Computed values

formula & space group & system & experiment & theory & result \\
\hline
Cd2HgSSe2 & Imm2, orthorhombic & - & - & DFT-PBEsol & lattice parameter a 4.251 Å; lattice constant b 4.254 Å; length of lattice vector c 18.02 Å \\
As2FeAlO6 & R3m, rhombohedral & - & - & DFT-PBEsol & lattice parameter a 5.421 Å; length of lattice vector c 14.25 Å \\
Y3InN4 & R-3m, rhombohedral & cadmium-on-yttrium substitution (Cd_Y) (site 1 of 2), 1 in 12 & - & DFT-r2SCAN & lattice parameter a 3.432 Å; length of lattice vector c 33.12 Å; average distance from the dopant site to its 6 nearest neighbors 2.483 Å; relative change in volume per atom -0.428 % \\
GeBi2Sb2Te7 & P3m1 & S substituting for Te (site 5 of 7), 1 in 21 & - & rev-vdW-DF2 & lattice parameter a 4.330 Å; length of lattice vector c 23.63 Å; average distance from the dopant site to its 6 nearest neighbors 2.974 Å; relative change in volume per atom -1.011 % \\
MgCd2SeTe2 & P3m1, trigonal & - & - & DFT-PBE & lattice parameter a 4.541 Å; length of lattice vector c 11.13 Å; volumetric mass density 4.874 g/cm^3; mean NN distance 2.761 Å; minimum interatomic distance 2.695 Å \\
lithium tetrachlorogallate & C2/m, monoclinic & - & - & PBE+D3(BJ) & lattice parameter a 11.76 Å; lattice constant b 3.544 Å; length of lattice vector c 6.126 Å; volumetric mass density 2.898 g/cm^3; mean NN distance 2.388 Å; lattice parameter β (conventional cell) 101.4 degrees \\
TiCu & P-6m2, hexagonal & - & - & DFT-PBE & lattice parameter a 2.713 Å; length of lattice vector c 4.565 Å \\
K2NbSbO6 & Fm-3m, cubic & tin-on-niobium substitution (Sn_Nb), 1 in 4 & - & DFT-PBE & lattice parameter a 8.071 Å; average distance from the dopant site to its 6 nearest neighbors 2.069 Å; relative change in volume per atom 1.191 % \\
CuAu-I-type Ga2SbAs & - & sulfur-on-antimony substitution (S_Sb), 1 in 8 & - & DFT-PBE & lattice parameter a 4.215 Å; length of lattice vector c 5.979 Å; average distance from the dopant site to its 4 nearest neighbors 2.531 Å; relative change in volume per atom -1.050 % \\
YCoGa5 & P4/mmm & - & a = 4.213, c = 6.793 Å (HoCoGa5-type tetragonal, single crystal, 296 K, single-crystal X-ray diffraction) & DFT-PBE & lattice parameter a 4.225 Å; length of lattice vector c 6.839 Å \\
SnSi3C2Ge2 & R3m, rhombohedral & - & - & DFT-PBEsol & lattice parameter a 3.602 Å; length of lattice vector c 35.98 Å \\
lanthanum nickel borocarbide & I4/mmm, tetragonal & - & a = 3.793 Å (298 K) & DFT-PBEsol & lattice parameter a 3.750 Å; length of lattice vector c 9.708 Å; volumetric mass density 7.052 g/cm^3; mean NN distance 1.887 Å; minimum interatomic distance 1.493 Å \\